With GGA-PBE, we obtain for the (11-20) surface of LiCuS (space group P63/mmc) (9.7 Å film) a computed bandgap energy of 2.1 eV. Experiment gives LiCuS (phase not stated) an optical gap of 2.5 eV (assuming forbidden direct transition, sputtered film, optical transmission and reflection).

Calculations on the (110) surface of rock-salt LaTe (space group Fm-3m) (13.6 Å film) with r2SCAN meta-GGA yield a surface formation energy of 0.7 J/m^2.

With GGA-PBEsol, we obtain for N substituting for S in Zr2CS MAX phase (space group P63/mmc) (1 in 8) a ΔE$_{sub}$ of 1.7 eV.

Calculations on a (010)-oriented surface of AlBN$_2$ (space group Cm) (thickness t = 6.7 Å) with GGA-PBEsol yield an ionization potential of 4.9 eV.

With GGA-PBEsol, we obtain for Se substituting for As (site 8 of 8) in Sc3B5As8 (space group Pm) (1 in 16) a DOS within ~0.4 eV of E$_F$ of 0.287 states/eV per atom.

With r2SCAN meta-GGA, we obtain for a (11$\bar{2}$0)-oriented surface of AuCuSnBi (space group P3m1) (thickness t = 6.5 Å) a DOS within ~0.2 eV of E$_F$ of 0.523 states/eV per atom.

With PET-OMAD-S (machine-learned potential), we obtain for In$_3$AlGa$_2$N$_6$ (space group Cm) a ΔE$_f$ of -0.4 eV/atom.

Calculations on NbSe$_2$ (space group P6$_3$/mmc) with r2SCAN+rVV10 yield a mean atomic volume of 22 A^3/atom. Measurements on NbSe2 (P63/mmc) find a volume of 21.44 Å³/atom (diffraction).